zinc-blende CdTe(110) slab, d_slab = 4.6 Å
functional: PBEsol
average nearest-neighbor distance ⟨d_NN⟩: 2.730 Å
distance between the top and bottom atomic planes of the slab: 2.808 Å
minimum atomic pair distance r_min: 2.730 Å

C49 HfSi2 (Cmcm), (001) surface, 3.6 Å film
functional: PBE
theoretical band gap E_g: 0.00 eV
observed: bulk HfSi2 (Cmcm): band gap = 0 eV (metallic, no gap)

trigonal ordered WS0.75Se0.75Te0.5 (P3m1, #156), substitutional antimony on the tellurium site (site 1 of 2), sublattice concentration 1/6
functional: vdW-DF-cx
remark: doubtful
net spin magnetisation per cell: 0.489 μB
largest atomic spin magnetic moment: 0.090 μB

monoclinic InGa2P2As (Cm, #8)
functional: SevenNet-l3i5 (machine-learned potential)
minimum optical phonon frequency ω_min at the Γ point (imaginary modes negative): 82.85 cm⁻¹

perovskite KMgH3, neutral hydrogen vacancy, 40-atom supercell, elemental reference states
functional: PBE
remark: doubtful: it includes the strain energy of another functional's geometry
E_form: 1.33 eV

FeB-type HfSi(100) slab, d_slab = 6.9 Å
functional: rVV10
theoretical band gap E_g: 0.00 eV

RhCo (P63/mmc), (10-10) surface, 6.8 Å film
functional: WC
workfunction: 4.88 eV

orthorhombic InGaAlP3 (Imm2, #44)
functional: BLYP+D3
remark: doubtful: it includes the strain energy of another functional's geometry
heat of formation: -0.56 eV/atom

hexagonal Hg3AsSe3SI (P63mc, #186), ultrathin sheet, 3-layer slab
functional: PBEsol+D3(BJ)
theoretical band gap E_g: 0.87 eV

orthorhombic ordered TiSi0.75Ge0.25 (Fmmm, #69), neutral germanium on the titanium site (site 2 of 2), 32-atom supercell
functional: LDA
electronic density of states near the Fermi level (within about 0.4 eV): 0.637 states/eV per atom

rhombohedral Zr4WC5 (R-3m, #166), neutral hydrogen at an interstitial site, 30-atom supercell, elemental reference states
functional: PBEsol
E_form: 0.54 eV

CuPt-ordered InAs0.5Sb0.5
functional: SevenNet-0 (machine-learned potential)
heat of formation: -0.16 eV/atom

tetragonal BaCr2As2(101) slab (I4/mmm, #139), d_slab = 3.8 Å
functional: PBEsol
remark: not the ground state
electronic density of states near the Fermi level (within about 0.2 eV): 0.399 states/eV per atom

trigonal NbTiAl10 (P312, #149), substitutional tin on the aluminum site (site 2 of 5), sublattice concentration 1/30
functional: PBE
remark: doubtful: it includes the strain energy of another functional's geometry
substitution energy E_sub: 0.74 eV

WSSe, ultrathin sheet
functional: LDA
remark: doubtful
IP: 5.47 eV

LiI (P63mc)
functional: PET-MAD-S 1.6+D3(BJ) (machine-learned potential)
volume: 31.5 Å^3/atom
observed: LiI (Fm-3m): volume = 27.00 Å³/atom (diffraction)